When tetragonal La3ZnIn2 (space group P4/mmm) ((001) in-plane biaxial strain of +2.25%, no out-of-plane cell relaxation) is calculated with r²SCAN (remark: without LO-TO splitting), the highest zone-center phonon frequency is 105 cm-1.
Experimentally, unstrained FeNbO4 (monoclinic, P2/c) has a highest zone-centre phonon of 818 cm⁻¹ (Ag, highest Raman-active mode, Raman spectroscopy). When FeNbO4 (space group Pnc2) (on the lattice of ScNbO4) is calculated with Hartree-Fock (remark: without LO-TO splitting), the highest zone-center phonon frequency is 881 cm-1.
When unstrained CoSi (B20 cubic, P213) is measured, the highest zone-centre phonon is 423.4 cm⁻¹ (single crystal, 40 K, inelastic neutron scattering). We ran r²SCAN on B2 cobalt monosilicide (ε_biax = -0.75% in the (001) plane) (remark: without LO-TO splitting) and found that its highest zone-center phonon frequency is 299 cm-1.
We ran PBEsol on tetragonal Pd3Au (space group I4/mmm) ((100) in-plane biaxial strain of -2.25%, no out-of-plane cell relaxation) (remark: without LO-TO splitting) and found that its highest zone-center phonon frequency is 238 cm-1.